With PBE+D3(BJ), we obtain for gamma-Mg₂SiO₄ a volume of 9.4 Å³/atom. Measurements on it find a volume of 9.36 Å³/atom (diffraction). Calculations on ZnCd₃ in No. 71 with MACE-MPA-0 (machine-learned potential) yield a volume of 22.0 Å³/atom. With SevenNet-0 (machine-learned potential), we obtain for Cu in Fm-3m a volume of 11.8 Å³/atom. In experiments on it, the volume is 11.50 Å³/atom (diffraction). Calculations on TiNbSi₄ in No. 22 with GGA-PBEsol yield a volume of 14.1 Å³/atom. With r²SCAN, we obtain for Na3Y3Se5S in Cm a volume of 25.1 Å³/atom. Calculations on Mn₂Fe₃ in No. 12 with MEAM (force field) yield a volume of 12.0 Å³/atom. With GGA-PBEsol, we obtain for YScSi₂O₇ in No. 5 a volume of 12.1 Å³/atom. With GGA-PBE, we obtain for Hf₄Ta₃NbRe₄ in No. 10 a volume of 18.7 Å³/atom. Calculations on HfSiO₄ in No. 31 with GGA-PBEsol yield a volume of 10.1 Å³/atom. Experimentally, HfSiO4 (I41/amd) has a volume of 10.73 Å³/atom (diffraction). Calculations on Ag₃Sn in No. 59 with GGA-PBEsol yield a volume of 18.1 Å³/atom. When Ag3Sn (Pmmn) is measured, the volume is 18.49 Å³/atom (diffraction). With r²SCAN, we obtain for AlSb in F-43m a volume of 29.6 Å³/atom. In experiments on it, the volume is 28.86 Å³/atom (diffraction). With DFT-LDA, we obtain for rock salt CdTe a volume of 26.3 Å³/atom. In experiments on CdTe (F-43m), the volume is 34.01 Å³/atom (diffraction). With SevenNet-l3i5 (machine-learned potential), we obtain for Ga2NP in R3m a volume of 16.3 Å³/atom. Calculations on In₂TeSe in No. 8 with PBE+D3(BJ) yield a volume of 32.4 Å³/atom. With GGA-PBEsol, we obtain for half-Heusler HfNiSi a volume of 15.6 Å³/atom. With rev-vdW-DF2, we obtain for NiSnBr₆ in No. 146 a volume of 28.3 Å³/atom.